## C₁₀H₈Br₂F₂Sb₂Pd in P1̄, no. 2
rVV10 results
formation energy from the elements: -0.08 eV/atom

## hexaiodobenzene (C₆I₆), (001) plane strained biaxially by -0.75%
HSE06+D3 results
volume: 26.7 A^3/atom
experiment: unstrained C6I6 (P21/c): volume 25.07 Å³/atom (100 K, diffraction)

## Mg₃LiHg₂ in P4/mmm, no. 123
r2SCAN results
volume: 20.1 A^3/atom

## Ru₃WGe₄ in R3, no. 146
PET-OMat-S (machine-learned potential) results
formation energy from the elements: -0.12 eV/atom

## Co3PtNi2 in P3m1
MS-PBEl results
DOS within ~0.2 eV of E_F: 0.780 states/eV per atom
spin polarization near E_F: -60.55 %
maximum site-projected spin moment: 1.866 Bohr magnetons

## HgVC₄N₄S₄ in I4̄, no. 82
MACE-MPA-0 (machine-learned potential) results
remark: doubtful: it relaxed to a cell whose proportions differ from the given one's by over 8%; without LO-TO splitting
highest phonon wavenumber at q = 0 (without LO–TO splitting): 2031 cm-1

## Mn₄Ni₅ in I4/mmm, no. 139
r²SCAN+rVV10 results
remark: not the ground state
DOS within ~0.2 eV of E_F: 0.617 states/eV per atom
spin polarization near E_F: -46.16 %
maximum site-projected spin moment: 3.677 Bohr magnetons

## Al₈N₂P₄SbAs in Fmm2, no. 42, uniaxial strain ∥ [001]: +4.5%
HSE06 results
remark: doubtful
calculated lowest direct bandgap: 0.548 eV

## Hf₃NiCo₂ in P3̄m1, no. 164
PET-OMat-S (machine-learned potential) results
formation energy from the elements: -0.40 eV/atom

## MnCoZn₂ in I4/mmm, no. 139, P = 3 GPa
HSE06 results
volume: 13.4 A^3/atom

## Zr3V in Cmcm, on the lattice of Nb3V
vdW-DF2 results
calculated band gap E_g: 0.00 eV

## KTlO in C2/m, no. 12, uniaxial ε_[100] = +1.6%, ε_⊥ = 0
evGW@r²SCAN results
calculated band gap E_g: 2.53 eV

## BaFeO2H in P4/mmm, spins up-up-down
LDA results
magnetization M: 0.19 μB/atom

## infinite-layer SrCuO₂, (100) plane strained biaxially by -1.2%
HSE06 results
DOS within ~0.2 eV of E_F: 0.140 states/eV per atom
strain-induced change in total energy: 2.099 meV per atom
mean in-plane normal stress in the tension-positive convention: -2.266 GPa

## CsGeO₆Br in P312, no. 149
HSE06 results
remark: doubtful
hole effective mass m_h* harmonically averaged over directions: 5.841 mₑ

## sodium antimonate (NaSbO₃) in Cmcm, no. 63, uniaxial ε_[010] = +2%, ε_⊥ = 0
optB88-vdW results
average electron effective mass: 0.47 mₑ

## Al2GeS in I-42d
MACE-MPA-0 (machine-learned potential) results
bulk modulus: 71 GPa

## IrGa in P21/c
r2SCAN results
volume: 14.2 A^3/atom
experiment: IrGa (Pm-3m): volume 13.55 Å³/atom (diffraction)

## Tl2MnSnTe4 in I-42m, +1% biaxial strain in the (001) plane
r2SCAN results
unit-cell edge length a: 8.732 Å
cell parameter along the c axis: 7.094 Å
crystallographic density D_x: 6.711 g/cc
mean nearest-neighbor separation: 2.973 Å
shortest Mn–X distance (X in the first shell): 2.782 Å
distance from Mn to its farthest first-shell neighbor: 2.782 Å
experiment: unstrained Tl2MnSnTe4 (I-42m): a = 8.45 Å

## LuGaB₂O₆ in R3̄, no. 148, (0001) plane strained biaxially by -3%
HSE06 results
calculated band gap E_g: 6.86 eV

## ordered Hf₀.₇₅Zr₀.₂₅O₂ in I4̄2m, no. 121, (001) plane strained biaxially by +1%
PBEsol results
remark: without LO-TO splitting
highest phonon wavenumber at q = 0 (without LO–TO splitting): 682 cm-1

## Sc₂Ir in I4/mcm, no. 140
PBEsol results
formation energy from the elements: -0.76 eV/atom

## SrLaO4 in C2/m, C2/m order with 64% unlike pairs
PBEsol results
volume: 15.7 A^3/atom

## RuPb₂ in P4/mmm, no. 123
MACE-MPA-0 (machine-learned potential) results
remark: without LO-TO splitting
highest phonon wavenumber at q = 0 (without LO–TO splitting): 126 cm-1